1. triclinic NbI5 in P-1, No. 2, at the r2SCAN+rVV10 geometry: CAM-B3LYP computed direct gap E_g^dir 3.87 eV
2. SbO2 in Pna21: r²SCAN0 computed E_gap 4.55 eV; vs experiment: band gap 3.26 eV (powder, UV-vis absorption at room temperature)
3. sulvanite Cu3NbSe4: PBE+D3 atomic volume 21.7 Å³ per atom
4. tetragonal Sc2Co in I4/mcm, No. 140: r²SCAN unit-cell edge length a 6.333 Å, c 5.617 Å; vs experiment: a = 6.375, c = 5.616 Å (CuAl2 type)
5. fluorite-type SrCl2 in Fm-3m, No. 225: revPBE formation energy per atom -2.44 eV per atom; vs experiment: formation enthalpy -828 kJ/mol (standard enthalpy, from Born-Haber cycle data)
6. orthorhombic KIn(TeO3)2 in Pnma, No. 62: revPBE computed E_gap 2.89 eV
7. pyrochlore Y2Ti2O7: revPBE G_iso 94.8 GPa, effective isotropic Young modulus Y 241 GPa, polycrystalline Poisson's ratio ν 0.272, C11 320 GPa, C12 104 GPa, C13 104 GPa; vs experiment: C11 329.5 GPa (single crystal, resonant ultrasound spectroscopy)
8. m-HfO2: BEEF-vdW unit-cell edge length a 5.165 Å, b-axis length 5.215 Å, c 5.358 Å, crystallographic angle β 99.46 °; vs experiment: a = 5.117, b = 5.175, c = 5.291 Å (on the paper's own axes)